In experiments on ZnO (P63mc), the static permittivity is 8.75. DFT (LDA) gives zinc oxide a static dielectric constant ε0 of 9.7.

In the lab, MgNb2O6 (Pbcn) shows a static permittivity of 21.4 (ceramic, microwave frequency). r²SCAN+D3 predicts that magnesium niobate (Pbcn, orthorhombic) has a static dielectric constant ε0 of 21.2.

PBE0 gives cesium arsenide (P63cm, hexagonal) a formation enthalpy of -0.31 eV atom⁻¹.

When Li4GeS4 (Pnma) is measured, the band gap is 4.13 eV (orthorhombic). PBE+D3 predicts that Li4GeS4 (Pnma) has a calculated band-gap energy of 2.39 eV.

DFT-HSE06 gives nickel tungstate (P2/c, monoclinic) (remark: the highest of several in any direction) a zone-centre longitudinal optic mode frequency of 923 1/cm.

As measured, Ga2O3 (C2/m) has a formation enthalpy of -1090 kJ/mol (monoclinic beta). revPBE+D3 predicts that beta-gallium oxide (C2/m, monoclinic) has a formation enthalpy of -1.82 eV atom⁻¹.

Experiment gives BiI3 (R-3) a = 7.525, c = 20.72 Å (rhombohedral layered, hexagonal setting, X-ray diffraction). optB88-vdW predicts that rhombohedral bismuth triiodide has a lattice parameter a of 7.597 Å and a unit cell dimension c of 20.852 Å.

r²SCAN+D3 gives Bi2Ba3TeO9 (P-3c1, trigonal) a calculated band-gap energy of 2.58 eV.

vdW-DF-cx gives AlNaGe (P4/nmm, tetragonal) a longitudinal sound velocity of 4.64 km/s, a shear-wave speed of 2.69 km/s and a ΘD of 319 K.

Experiment gives SnTe (Fm-3m) a bulk modulus of 42 GPa (rock-salt). MS2 gives rock-salt tin telluride a bulk modulus K of 44 GPa.

In experiments on CdTe (F-43m), the band gap is 1.56 eV (zincblende, 300 K). HSE06 with spin-orbit coupling predicts that cadmium telluride (geometry optimized at the r²SCAN+rVV10 level) has a calculated band-gap energy of 1.27 eV.

RPBE predicts that tetragonal barium molybdate has an elastic stiffness c33 of 63.6 GPa, an elastic stiffness c44 of 19.9 GPa and an elastic stiffness c66 of 20.1 GPa.

In experiments on MnSi (P213), a = 4.548 Å (B20 (FeSi type)). optB86b-vdW gives B20 manganese monosilicide a lattice parameter a of 4.502 Å.

QSGW gives strontium selenate (P21/c, monoclinic) (at the r2SCAN geometry) a calculated smallest direct gap of 8.78 eV.

Measurements on CsPbI3 (Pnma) find a formation enthalpy of -1.117 eV/atom (solution calorimetry in DMSO). r²SCAN+rVV10, corrected for spin-orbit coupling predicts that gamma-CsPbI3 (Pnma) has a formation enthalpy of -1.11 eV atom⁻¹.

r²SCANh gives cubic silver phosphate a calculated band-gap energy of 1.47 eV.